tetragonal Tl2MnSnTe4 (space group I-42m, no. 121), (001)-plane biaxial strain: -2% by r²SCAN -> cell length a 8.472 angstrom, c 7.210 angstrom, ρ 7.013 g/cm^3, mean nearest-neighbor separation 2.986 angstrom, d_min(Mn–first shell) 2.782 angstrom, distance from Mn to its farthest first-shell neighbor 2.782 angstrom [measured: unstrained Tl2MnSnTe4 (I-42m): a = 8.45 Å]
hexagonal Ta4AuC2As (space group P-6m2, no. 187), (0001)-plane biaxial strain: +0.8% by r²SCAN -> cell length a 3.286 angstrom, c 12.55 angstrom, ρ 14.43 g/cm^3, mean nearest-neighbor separation 2.343 angstrom, d_min(Ta–first shell) 2.191 angstrom, distance from Ta to its farthest first-shell neighbor 2.229 angstrom
monoclinic Ag2CuS2 (space group P2_1/c, no. 14), at 4 GPa by PBEsol -> cell length a 3.372 angstrom, b lattice parameter 8.142 angstrom, c 6.224 angstrom, ρ 6.929 g/cm^3, mean nearest-neighbor separation 2.350 angstrom, d_min(Cu–first shell) 2.273 angstrom
monoclinic RhAg3Cu4 (space group P2/m, no. 10), (001)-plane biaxial strain: +1.6% by r²SCAN -> cell length a 4.788 angstrom, b lattice parameter 2.748 angstrom, c 8.816 angstrom, ρ 9.888 g/cm^3, mean nearest-neighbor separation 2.633 angstrom, d_min(Ag–first shell) 2.610 angstrom